Within PBEsol, monoclinic Cd<sub>2</sub>HgS<sub>2</sub>Te in Cm, #8 is found to have a G<sub>Hill</sub> of 15.59 GPa, a Hill-averaged Young's modulus of 42.60 GPa, a Poisson's ratio (Voigt–Reuss–Hill average) of 0.366, a longitudinal sound speed in the polycrystalline material of 3.471 km/s, a S-wave velocity of the polycrystalline material of 1.594 km/s and a Θ<sub>D</sub> (elastic) of 176.5 K.
Within Stillinger-Weber (force field), rhombohedral ZnSe in R3m, #160 is found to have a G<sub>Hill</sub> of 27.06 GPa, a Hill-averaged Young's modulus of 70.96 GPa, a C11 of 100.5 GPa, a C12 of 45.31 GPa, a C13 of 42.39 GPa and a C33 of 103.2 GPa. Measurements on ZnSe (F-43m) find a shear modulus of 29.1 GPa. Measurements on ZnSe (zincblende, F-43m) find a Young's modulus of 67 GPa.
Within PET-OMat-S (machine-learned potential), Fe4IrMnSi2 in P-4m2 is found to have a G<sub>Hill</sub> of 78.61 GPa, a Hill-averaged Young's modulus of 207.9 GPa, a C11 of 315.9 GPa, a C12 of 95.40 GPa, a C13 of 168.5 GPa and a C33 of 258.2 GPa.
Within SevenNet-0 (machine-learned potential), Ta4Nb5 in P-3m1 is found to have a G<sub>Hill</sub> of 9.16 GPa, a Hill-averaged Young's modulus of 27.04 GPa, a C11 of 195.4 GPa, a C12 of 174.6 GPa, a C13 of 183.6 GPa and a C33 of 193.3 GPa.
tetragonal Sc<sub>2</sub>Rh<sub>4</sub>CdAl in P4/mmm, #123 was studied in MACE-MPA-0 (machine-learned potential), where its G<sub>Hill</sub> equals 65.98 GPa, its Hill-averaged Young's modulus equals 173.1 GPa, its C11 equals 253.4 GPa, its C12 equals 84.66 GPa, its C13 equals 127.6 GPa and its C33 equals 195.1 GPa.
Nb2RuCu3 in P63/mmc was studied in PET-OMat-S (machine-learned potential), where its G<sub>Hill</sub> equals 58.95 GPa, its Hill-averaged Young's modulus equals 159.7 GPa, its C11 equals 275.1 GPa, its C12 equals 193.2 GPa, its C13 equals 109.2 GPa and its C33 equals 286.3 GPa.
Within PET-MAD-S 1.6 (machine-learned potential), SrRh2SiGe in I4mm is found to have a G<sub>Hill</sub> of 62.96 GPa, a Hill-averaged Young's modulus of 150.4 GPa, a relative total energy (Cm phase taken as zero) of -2.47 meV atom⁻¹, a Poisson's ratio (Voigt–Reuss–Hill average) of 0.194, a longitudinal sound speed in the polycrystalline material of 4.864 km/s and a S-wave velocity of the polycrystalline material of 2.996 km/s.
Within SevenNet-0 (machine-learned potential), cubic LaPd<sub>4</sub>Zn in F-43m, #216 is found to have a G<sub>Hill</sub> of 14.90 GPa, a Hill-averaged Young's modulus of 42.98 GPa, a relative total energy (Cmmm phase taken as zero) of 103.7 meV atom⁻¹, a Poisson's ratio (Voigt–Reuss–Hill average) of 0.443, a longitudinal sound speed in the polycrystalline material of 3.911 km/s and a S-wave velocity of the polycrystalline material of 1.256 km/s.
Within SevenNet-0 (machine-learned potential), tetragonal V<sub>4</sub>Fe<sub>4</sub>Zn<sub>3</sub>Cu in I4mm, #107 is found to have a G<sub>Hill</sub> of 38.02 GPa, a Hill-averaged Young's modulus of 106.5 GPa, a C11 of 239.5 GPa, a C12 of 163.2 GPa, a C13 of 146.3 GPa and a C33 of 212.9 GPa.
orthorhombic InYS<sub>2</sub> in Cmme, #67 was studied in PET-MAD-S 1.6 (machine-learned potential), where its G<sub>Hill</sub> equals 25.91 GPa, its Hill-averaged Young's modulus equals 65.78 GPa, its Poisson's ratio (Voigt–Reuss–Hill average) equals 0.269, its longitudinal sound speed in the polycrystalline material equals 4.111 km/s, its S-wave velocity of the polycrystalline material equals 2.310 km/s and its Θ<sub>D</sub> (elastic) equals 269.5 K.
Within MACE-MPA-0 (machine-learned potential), hexagonal Fe<sub>2</sub>CoPt in P-6m2, #187 is found to have a G<sub>Hill</sub> of 46.91 GPa, a Hill-averaged Young's modulus of 128.7 GPa, a C11 of 266.0 GPa, a C12 of 159.5 GPa, a C13 of 104.1 GPa and a C33 of 249.7 GPa.
cubic Rb<sub>2</sub>TaBr<sub>6</sub> in Fm-3m, #225 was studied in SevenNet-l3i5 (machine-learned potential), where its G<sub>Hill</sub> equals 3.95 GPa, its Hill-averaged Young's modulus equals 10.44 GPa, its C11 equals 13.29 GPa, its C12 equals 7.92 GPa, its C44 equals 5.12 GPa and its Poisson's ratio (Voigt–Reuss–Hill average) equals 0.321.
tetragonal MnCo<sub>2</sub>Fe<sub>9</sub> in P4/mmm, #123 was studied in MEAM (force field), where its G<sub>Hill</sub> equals 42.00 GPa, its Hill-averaged Young's modulus equals 117.1 GPa, its C11 equals 200.3 GPa, its C12 equals 186.7 GPa, its C13 equals 170.1 GPa and its C33 equals 213.3 GPa.
Within PET-MAD-S 1.6 (machine-learned potential), hexagonal Nb<sub>4</sub>Ag<sub>3</sub> in P6/mmm, #191 (lattice parameters set to Nb<sub>4</sub>Cu<sub>3</sub> values) is found to have a G<sub>Hill</sub> of 67.43 GPa, a Hill-averaged Young's modulus of 182.2 GPa, a C11 of 458.5 GPa, a C12 of 278.2 GPa, a C13 of 149.4 GPa and a C33 of 161.2 GPa.
Within PET-OMat-S (machine-learned potential), HfAuMn in I4mm (remark: not the ground state) is found to have a G<sub>Hill</sub> of 40.04 GPa, a Hill-averaged Young's modulus of 100.9 GPa, a highest phonon frequency at q = 0 for the cell used in the calculation of 191.5 cm-1 and a Poisson's ratio (Voigt–Reuss–Hill average) of 0.260.
Within PBEsol, tetragonal LiNa<sub>2</sub>AgO<sub>2</sub> in I4/mmm, #139 is found to have a G<sub>Hill</sub> of 29.63 GPa, a Hill-averaged Young's modulus of 74.33 GPa, a C11 of 77.31 GPa, a C12 of 20.75 GPa and a C13 of 13.78 GPa.
Within PET-MAD-S 1.6 (machine-learned potential), Cs4Na2SbP in P-6m2 is found to have a G<sub>Hill</sub> of 7.51 GPa, a Hill-averaged Young's modulus of 18.76 GPa, a C11 of 23.54 GPa, a C12 of 9.88 GPa, a C13 of 8.21 GPa and a C33 of 15.51 GPa.
Within PBEsol, tetragonal Rb<sub>2</sub>GeBr<sub>4</sub> in I4/mmm, #139 (lattice parameters set to Cs<sub>2</sub>GeBr<sub>4</sub> values) is found to have a G<sub>Hill</sub> of 7.26 GPa, a Hill-averaged Young's modulus of 18.20 GPa, a C11 of 38.13 GPa, a C12 of 3.25 GPa and a C13 of 4.32 GPa.
Cs2CeI6 in P-3m1 was studied in r2SCAN, where its G<sub>Hill</sub> equals 3.45 GPa, its Hill-averaged Young's modulus equals 9.26 GPa, its C11 equals 19.57 GPa, its C12 equals 6.92 GPa and its C13 equals 4.61 GPa.
rhombohedral Au<sub>2</sub>InSn<sub>4</sub> in R-3m, #166 was studied in PET-OMAD-S (machine-learned potential), where its G<sub>Hill</sub> equals 6.66 GPa, its Hill-averaged Young's modulus equals 19.26 GPa, its C11 equals 70.53 GPa, its C12 equals 56.74 GPa, its C13 equals 52.65 GPa and its C33 equals 75.85 GPa.
Within rev-vdW-DF2, rhombohedral LaH<sub>2</sub>Br in R-3m, #166 is found to have a G<sub>Hill</sub> of 20.36 GPa, a Hill-averaged Young's modulus of 50.76 GPa, a C11 of 106.2 GPa, a C12 of 29.30 GPa and a C13 of 9.34 GPa.
Within PBEsol+U, cubic Cs<sub>2</sub>PtBr<sub>6</sub> in Fm-3m, #225 (lattice parameters set to Cs<sub>2</sub>NpBr<sub>6</sub> values) is found to have a G<sub>Hill</sub> of 3.89 GPa, a Hill-averaged Young's modulus of 9.27 GPa, a C11 of 9.78 GPa, a C12 of 2.60 GPa and a C44 of 4.10 GPa.
Within PET-OMat-S (machine-learned potential), triclinic Mn<sub>2</sub>Pt<sub>3</sub>Ni<sub>3</sub> in P1, #1 (remark: doubtful) is found to have a G<sub>Hill</sub> of 61.67 GPa, a Hill-averaged Young's modulus of 164.2 GPa, a Poisson's ratio (Voigt–Reuss–Hill average) of 0.332, a longitudinal sound speed in the polycrystalline material of 4.268 km/s, a S-wave velocity of the polycrystalline material of 2.142 km/s and a Θ<sub>D</sub> (elastic) of 300.7 K.
Ga4Al3Sb4As3 in Imm2 was studied in PET-OMat-S (machine-learned potential), where its G<sub>Hill</sub> equals 31.35 GPa, its Hill-averaged Young's modulus equals 78.02 GPa, its Poisson's ratio (Voigt–Reuss–Hill average) equals 0.244, its H<sub>V</sub> (empirical estimate) equals 4.733 GPa, its longitudinal sound speed in the polycrystalline material equals 4.467 km/s and its S-wave velocity of the polycrystalline material equals 2.598 km/s.
ScFeCo in Imma was studied in SevenNet-l3i5 (machine-learned potential), where its G<sub>Hill</sub> equals 34.22 GPa, its Hill-averaged Young's modulus equals 92.43 GPa, its Poisson's ratio (Voigt–Reuss–Hill average) equals 0.350, its longitudinal sound speed in the polycrystalline material equals 4.795 km/s, its S-wave velocity of the polycrystalline material equals 2.301 km/s and its Θ<sub>D</sub> (elastic) equals 322.1 K.
trigonal ordered Hg<sub>0.125</sub>Cd<sub>0.875</sub>S<sub>0.75</sub>Se<sub>0.25</sub> in P3m1, #156 was studied in PET-OMat-S (machine-learned potential), where its G<sub>Hill</sub> equals 16.69 GPa, its Hill-averaged Young's modulus equals 45.07 GPa, its C11 equals 73.64 GPa, its C12 equals 42.06 GPa, its C13 equals 34.28 GPa and its C33 equals 83.55 GPa.
Within MACE-MPA-0 (machine-learned potential), monoclinic ordered ZnIn<sub>0.5</sub>Al<sub>1.5</sub>O<sub>4</sub> in Cm, #8 is found to have a G<sub>Hill</sub> of 70.89 GPa, a Hill-averaged Young's modulus of 187.7 GPa, a Poisson's ratio (Voigt–Reuss–Hill average) of 0.324, a longitudinal sound speed in the polycrystalline material of 7.381 km/s, a S-wave velocity of the polycrystalline material of 3.770 km/s and a Θ<sub>D</sub> (elastic) of 568.7 K.
Within PET-MAD-S 1.6 (machine-learned potential), cubic PbNbF<sub>6</sub> in Fm-3m, #225 is found to have a G<sub>Hill</sub> of 10.98 GPa, a Hill-averaged Young's modulus of 30.83 GPa, a C11 of 124.2 GPa, a C12 of 18.03 GPa, a C44 of 0.32 GPa and a Poisson's ratio (Voigt–Reuss–Hill average) of 0.404.
Within PET-MAD-S 1.6 (machine-learned potential), trigonal Hf<sub>10</sub>Ga<sub>6</sub>N in P-31m, #162 is found to have a G<sub>Hill</sub> of 75.27 GPa, a Hill-averaged Young's modulus of 184.9 GPa, a C11 of 243.1 GPa, a C12 of 75.65 GPa, a C13 of 60.68 GPa and a C33 of 163.4 GPa.
Within PET-OMAD-S+D3(BJ) (machine-learned potential), Li2SnS2Se in Cmc21 is found to have a G<sub>Hill</sub> of 13.50 GPa, a Hill-averaged Young's modulus of 35.90 GPa, a Poisson's ratio (Voigt–Reuss–Hill average) of 0.329, a longitudinal sound speed in the polycrystalline material of 3.886 km/s, a S-wave velocity of the polycrystalline material of 1.960 km/s and a Θ<sub>D</sub> (elastic) of 234.6 K.
tetragonal Ag<sub>7</sub>Cu in I4/mmm, #139 was studied in HSE06, where its G<sub>Hill</sub> equals 33.06 GPa, its Hill-averaged Young's modulus equals 88.46 GPa, its C11 equals 113.9 GPa, its C12 equals 82.38 GPa, its C13 equals 77.00 GPa and its C33 equals 117.4 GPa.
Within PET-OMat-S (machine-learned potential), tetragonal SrY<sub>4</sub>Ag<sub>5</sub> in P4/mmm, #123 is found to have a G<sub>Hill</sub> of 23.87 GPa, a Hill-averaged Young's modulus of 62.41 GPa, a C11 of 81.73 GPa, a C12 of 38.50 GPa, a C13 of 40.97 GPa and a C33 of 81.78 GPa.